Q: What does DFT (r2SCAN) give for Au2 Si2 U1 (space group I4/mmm, no. 139)?
A: The theoretical bandgap energy is 0.00 eV.
Measurements on Au2 Si2 U1 (I4/mmm) find a band gap of 0 eV (a metal, no gap).

Q: What does hybrid DFT (HSE06) give for ScSeS (space group C2/m)?
A: The theoretical bandgap energy is 0.90 eV.

Q: What does DFT (r2SCAN) give for Ga2 Rh3 V1 (space group P4/mmm, no. 123)?
A: The theoretical bandgap energy is 0.00 eV.

Task: estimate the DFT (r2SCAN) result for B1 Co4 Tm1 (space group P6/mmm, no. 191) (remark: 4f levels left out).
Answer: theoretical bandgap energy 0.00 eV

Q: What does hybrid DFT (HSE06) give for Co2 Ge2 Pd1 (space group P4/mbm, no. 127)?
A: The theoretical bandgap energy is 0.00 eV.

Q: What does hybrid DFT (HSE06) give for As2 Be1 Na2 Sn1 (space group P3m1, no. 156)?
A: The theoretical bandgap energy is 1.04 eV.

Task: estimate the hybrid DFT (HSE06) result for C$_{6}$H$_{14}$N$_{4}$ (space group C2/c, no. 15).
Answer: theoretical bandgap energy 4.22 eV

Task: estimate the r2SCAN+rVV10 result for Ag1 Au1 Br2 Cl4 Cs2 (space group I4/mmm, no. 139).
Answer: theoretical bandgap energy 0.47 eV

Q: What does hybrid DFT (HSE06) give for Ac1 Cl1 O1 (space group P4/nmm, no. 129)?
A: The theoretical bandgap energy is 5.80 eV.

Q: What does hybrid DFT (HSE06) give for Sc4S3 (space group Cmmm)?
A: The theoretical bandgap energy is 0.00 eV.

Task: estimate the DFT (r2SCAN) result for AlTi2V2N3 (space group P63/mmc).
Answer: theoretical bandgap energy 0.00 eV

Task: estimate the hybrid DFT (HSE06) result for Al1 Ni2 Sb1 Zr2 (space group I$\bar{4}$2d, no. 122).
Answer: theoretical bandgap energy 0.70 eV

Q: What does hybrid DFT (HSE06) give for As1 H1 O5 Te1 (space group P2$_{1}$/c, no. 14)?
A: The theoretical bandgap energy is 4.63 eV.

Q: What does hybrid DFT (HSE06) give for C1 F1 K1 O3 Zn1 (space group P$\bar{6}$c2, no. 188)?
A: The theoretical bandgap energy is 6.30 eV.

Task: estimate the hybrid DFT (HSE06) result for ordered Ba$_{0.5}$Ca$_{0.5}$O (space group Pnma, no. 62).
Answer: theoretical bandgap energy 4.27 eV

Task: estimate the DFT (r2SCAN) result for Ho1 N3 Y2 (space group P$\bar{3}$m1, no. 164) (remark: 4f levels left out).
Answer: theoretical bandgap energy 0.53 eV

Q: What does hybrid DFT (HSE06) give for K2Th(AsO4)2 (space group P21/c)?
A: The theoretical bandgap energy is 6.18 eV.

Q: What does hybrid DFT (HSE06) give for C$_{38}$H$_{32}$Cl$_{4}$Si$_{2}$ (space group P$\bar{1}$, no. 2)?
A: The theoretical bandgap energy is 4.09 eV.

Q: What does DFT (r2SCAN) give for Ga1 Ni1 Sr2 Zn6 (space group R$\bar{3}$m, no. 166)?
A: The theoretical bandgap energy is 0.00 eV.

Q: What does DFT (r2SCAN) give for Au1 Ba1 Cu1 (space group P$\bar{6}$m2, no. 187)?
A: The theoretical bandgap energy is 0.00 eV.

Task: estimate the DFT (r2SCAN) result for As1 Ca2 N1 Sr1 (space group P4/mmm, no. 123).
Answer: theoretical bandgap energy 0.66 eV

Task: estimate the DFT (r2SCAN) result for Ca2 Ge4 Pd1 Zn3 (space group P$\bar{4}$m2, no. 115).
Answer: theoretical bandgap energy 0.00 eV

Task: estimate the DFT (r2SCAN) result for Cs3 F9 Rb1 Zn2 (space group P$\bar{3}$m1, no. 164).
Answer: theoretical bandgap energy 0.00 eV

Task: estimate the DFT (r2SCAN) result for ScPd2Ge3 (space group I4/mmm).
Answer: theoretical bandgap energy 0.00 eV